PET-MAD-S 1.6 (machine-learned potential) run on w-BN (P63mc) finished: lattice thermal conductivity at room temperature, averaged over x, y and z = 667.2 W m⁻¹ K⁻¹, lattice thermal conductivity κ⊥ (normal to c) at room temperature = 678.5 W m⁻¹ K⁻¹, κL,c(300 K) = 644.5 W m⁻¹ K⁻¹, κl,avg (300 K, no isotope scattering) = 1184 W m⁻¹ K⁻¹; vs experiment: BN (P63/mmc): thermal conductivity 390 W/(m K) (polycrystal, in the basal plane, 295 K, steady state); BN (cubic, F-43m): thermal conductivity 740 W/(m K) (296 K); BN (hexagonal (α-BN), P63/mmc): thermal conductivity 2.9 W/(m K) (along c)
PET-OMAD-S (machine-learned potential) run on trigonal Mg5ZnO6 (P31m, #157) finished: lattice thermal conductivity at room temperature, averaged over x, y and z = 28.09 W m⁻¹ K⁻¹, lattice thermal conductivity κ⊥ (normal to c) at room temperature = 25.24 W m⁻¹ K⁻¹, κL,c(300 K) = 33.78 W m⁻¹ K⁻¹, κl,avg (300 K, no isotope scattering) = 29.91 W m⁻¹ K⁻¹
DFT (r2SCAN) run on cubic Na3LaO3 (Pm-3m, #221) finished: lattice thermal conductivity at room temperature, averaged over x, y and z = 6.236 W m⁻¹ K⁻¹, κl,avg (300 K, no isotope scattering) = 6.240 W m⁻¹ K⁻¹
DFT (r2SCAN) run on Zn2SSe (P3m1), at 4 GPa finished: lattice thermal conductivity at room temperature, averaged over x, y and z = 19.37 W m⁻¹ K⁻¹, lattice thermal conductivity κ⊥ (normal to c) at room temperature = 19.91 W m⁻¹ K⁻¹, κL,c(300 K) = 18.29 W m⁻¹ K⁻¹, κl,avg (300 K, no isotope scattering) = 20.45 W m⁻¹ K⁻¹
PET-OMat-S (machine-learned potential) run on layered α-LiAlO2 finished: lattice thermal conductivity at room temperature, averaged over x, y and z = 17.54 W m⁻¹ K⁻¹, lattice thermal conductivity κ⊥ (normal to c) at room temperature = 22.18 W m⁻¹ K⁻¹, κL,c(300 K) = 8.269 W m⁻¹ K⁻¹, κl,avg (300 K, no isotope scattering) = 17.95 W m⁻¹ K⁻¹; vs experiment: LiAlO2 (P41212): thermal conductivity 13.5 W/(m K) (300 K, experimental value quoted from Ortiz et al.)
DFT (r2SCAN) run on cubic Mg4SSe3 (Pm-3m, #221), +0.8% uniaxial strain along [110] (remark: doubtful: the k-mesh, or the interpolation on it, may be too coarse) finished: lattice thermal conductivity at room temperature, averaged over x, y and z = 7.541 W m⁻¹ K⁻¹, κl,avg (300 K, no isotope scattering) = 7.627 W m⁻¹ K⁻¹
PET-MAD-S 1.6 (machine-learned potential) run on trigonal AlGeO3 (P-31m, #162), at 2.5 GPa finished: lattice thermal conductivity at room temperature, averaged over x, y and z = 36.06 W m⁻¹ K⁻¹, lattice thermal conductivity κ⊥ (normal to c) at room temperature = 42.31 W m⁻¹ K⁻¹, κL,c(300 K) = 23.55 W m⁻¹ K⁻¹, κl,avg (300 K, no isotope scattering) = 37.41 W m⁻¹ K⁻¹
DFT-PBEsol run on rhombohedral Mg2CdZn2O5 (R-3m, #166), +0.75% uniaxial strain along [1-100] (remark: doubtful: the result may have an error that comes from the set-up or the analysis) finished: lattice thermal conductivity at room temperature, averaged over x, y and z = 5.587 W m⁻¹ K⁻¹, lattice thermal conductivity κ⊥ (normal to c) at room temperature = 6.308 W m⁻¹ K⁻¹, κL,c(300 K) = 4.144 W m⁻¹ K⁻¹, κl,avg (300 K, no isotope scattering) = 5.669 W m⁻¹ K⁻¹
PET-OMat-S (machine-learned potential) run on cubic NaBaSb (F-43m, #216) finished: lattice thermal conductivity at room temperature, averaged over x, y and z = 1.190 W m⁻¹ K⁻¹, κl,avg (300 K, no isotope scattering) = 1.192 W m⁻¹ K⁻¹
DFT-PBEsol run on zinc-blende BP (F-43m), -1.2% uniaxial strain along [001] finished: lattice thermal conductivity at room temperature, averaged over x, y and z = 518.0 W m⁻¹ K⁻¹, lattice thermal conductivity κ⊥ (normal to c) at room temperature = 520.4 W m⁻¹ K⁻¹, κL,c(300 K) = 513.2 W m⁻¹ K⁻¹, κl,avg (300 K, no isotope scattering) = 581.9 W m⁻¹ K⁻¹; vs experiment: unstrained BP (F-43m): thermal conductivity 490 W/(m K), thermal conductivity 490 W/(m K) (295 K, time-domain thermoreflectance); unstrained BP (cubic, F-43m): thermal conductivity 500 W/(m K) (298 K)
PET-MAD-S 1.6 (machine-learned potential) run on β-SiC, +1% biaxial strain in the (110) plane finished: lattice thermal conductivity at room temperature, averaged over x, y and z = 428.9 W m⁻¹ K⁻¹, κl,avg (300 K, no isotope scattering) = 484.9 W m⁻¹ K⁻¹; vs experiment: unstrained SiC (β (3C), F-43m): thermal conductivity 490 W/(m K) (single crystal, 300 K)
PET-OMat-S+D3(BJ) (machine-learned potential) run on rhombohedral MgCdS2 (R3m, #160), +1% uniaxial strain along [0001] finished: lattice thermal conductivity at room temperature, averaged over x, y and z = 11.28 W m⁻¹ K⁻¹, lattice thermal conductivity κ⊥ (normal to c) at room temperature = 12.59 W m⁻¹ K⁻¹, κL,c(300 K) = 8.656 W m⁻¹ K⁻¹, κl,avg (300 K, no isotope scattering) = 11.66 W m⁻¹ K⁻¹
PET-OMAD-S (machine-learned potential) run on tetragonal Ga2AlAs3 (I-4m2, #119) finished: lattice thermal conductivity at room temperature, averaged over x, y and z = 25.83 W m⁻¹ K⁻¹, lattice thermal conductivity κ⊥ (normal to c) at room temperature = 27.86 W m⁻¹ K⁻¹, κl,avg (300 K, no isotope scattering) = 26.15 W m⁻¹ K⁻¹
PET-OMAD-S (machine-learned potential) run on wurtzite CdSe finished: lattice thermal conductivity at room temperature, averaged over x, y and z = 7.882 W m⁻¹ K⁻¹, lattice thermal conductivity κ⊥ (normal to c) at room temperature = 7.414 W m⁻¹ K⁻¹, κL,c(300 K) = 8.818 W m⁻¹ K⁻¹, κl,avg (300 K, no isotope scattering) = 8.092 W m⁻¹ K⁻¹; vs experiment: thermal conductivity 0.09 W/(cm K) (wurtzite, 300 K), thermal conductivity 6.2 W/(m K) (hexagonal, point group 6mm, single crystal, in the basal plane, 293 K), thermal conductivity 6.9 W/(m K) (hexagonal, single crystal, along c)
PET-OMat-S (machine-learned potential) run on Mg2SnO4 (Pbam) finished: lattice thermal conductivity at room temperature, averaged over x, y and z = 6.878 W m⁻¹ K⁻¹, κl,avg (300 K, no isotope scattering) = 6.984 W m⁻¹ K⁻¹
PET-OMAD-S (machine-learned potential) run on zircon-type HfSiO4, at 15 GPa finished: lattice thermal conductivity at room temperature, averaged over x, y and z = 22.12 W m⁻¹ K⁻¹, lattice thermal conductivity κ⊥ (normal to c) at room temperature = 22.34 W m⁻¹ K⁻¹, κL,c(300 K) = 21.68 W m⁻¹ K⁻¹, κl,avg (300 K, no isotope scattering) = 22.29 W m⁻¹ K⁻¹; vs experiment: HfSiO4 (I41/amd) at ambient pressure: thermal conductivity 11 W/(m K) (polycrystal, 295 K), thermal conductivity 13.3 W/(m K) (polycrystal, 97.6% dense, 303 K, laser flash and hot disk)
PET-MAD-S 1.6 (machine-learned potential) run on tetragonal Bi2O2Se (I4/mmm, #139), -1.5% biaxial strain in the (110) plane finished: lattice thermal conductivity at room temperature, averaged over x, y and z = 2.838 W m⁻¹ K⁻¹, lattice thermal conductivity κ⊥ (normal to c) at room temperature = 3.404 W m⁻¹ K⁻¹, κL,c(300 K) = 1.705 W m⁻¹ K⁻¹, κl,avg (300 K, no isotope scattering) = 2.859 W m⁻¹ K⁻¹; vs experiment: unstrained Bi2O2Se (I4/mmm): thermal conductivity 1 W/(m K) (polycrystal, 295 K, measured total); unstrained Bi2O2Se (I4/mmm): thermal conductivity 1.74 W/(m K) (single crystal, in the basal plane, 300 K, frequency-domain thermoreflectance), thermal conductivity 0.92 W/(m K) (single crystal, along c, 300 K, frequency-domain thermoreflectance)
DFT (r2SCAN) run on Au2GaAlO4 (Pmma) (remark: doubtful) finished: lattice thermal conductivity at room temperature, averaged over x, y and z = 21.85 W m⁻¹ K⁻¹, κl,avg (300 K, no isotope scattering) = 21.95 W m⁻¹ K⁻¹
PET-MAD-S 1.6 (machine-learned potential) run on trigonal YScInN3 (P3m1, #156), -1.5% biaxial strain in the (10-10) plane finished: lattice thermal conductivity at room temperature, averaged over x, y and z = 10.77 W m⁻¹ K⁻¹, lattice thermal conductivity κ⊥ (normal to c) at room temperature = 11.41 W m⁻¹ K⁻¹, κL,c(300 K) = 9.484 W m⁻¹ K⁻¹, κl,avg (300 K, no isotope scattering) = 10.77 W m⁻¹ K⁻¹
PET-MAD-S 1.6 (machine-learned potential) run on In4P3As (Amm2) finished: lattice thermal conductivity at room temperature, averaged over x, y and z = 38.95 W m⁻¹ K⁻¹, κl,avg (300 K, no isotope scattering) = 39.09 W m⁻¹ K⁻¹
DFT (r2SCAN) run on tetragonal Zr2Co2BiSb (P-4m2, #115), 2 + 2 superlattice finished: lattice thermal conductivity at room temperature, averaged over x, y and z = 14.37 W m⁻¹ K⁻¹, lattice thermal conductivity κ⊥ (normal to c) at room temperature = 16.29 W m⁻¹ K⁻¹, κL,c(300 K) = 10.53 W m⁻¹ K⁻¹, κl,avg (300 K, no isotope scattering) = 14.72 W m⁻¹ K⁻¹
PET-OMAD-S (machine-learned potential) run on trigonal Al3P2As (P3m1, #156), -0.75% uniaxial strain along [1-100] finished: lattice thermal conductivity at room temperature, averaged over x, y and z = 42.84 W m⁻¹ K⁻¹, lattice thermal conductivity κ⊥ (normal to c) at room temperature = 49.07 W m⁻¹ K⁻¹, κL,c(300 K) = 30.38 W m⁻¹ K⁻¹, κl,avg (300 K, no isotope scattering) = 42.84 W m⁻¹ K⁻¹
DFT (r2SCAN) run on CdO (F-43m) finished: lattice thermal conductivity at room temperature, averaged over x, y and z = 16.53 W m⁻¹ K⁻¹, κl,avg (300 K, no isotope scattering) = 17.17 W m⁻¹ K⁻¹
PET-OMAD-S (machine-learned potential) run on cubic K2S (Fm-3m, #225), +2% uniaxial strain along [111] finished: lattice thermal conductivity at room temperature, averaged over x, y and z = 3.116 W m⁻¹ K⁻¹, lattice thermal conductivity κ⊥ (normal to c) at room temperature = 3.192 W m⁻¹ K⁻¹, κL,c(300 K) = 2.965 W m⁻¹ K⁻¹, κl,avg (300 K, no isotope scattering) = 3.136 W m⁻¹ K⁻¹